formula, symmetry, method, volume [Å³/atom], experiment
Magnéli phase O29W10, -, r2SCAN+U, 13.8, volume = 13.67 Å³/atom (diffraction)
As4Ba3Ge2, "C2/c, monoclinic", r2SCAN+rVV10, 31.1, -
BaPt5Sn3, "Cmcm, orthorhombic", r2SCAN meta-GGA, 21.8, -
Y4SnAsTe2, P2/m, r2SCAN+rVV10, 28.2, -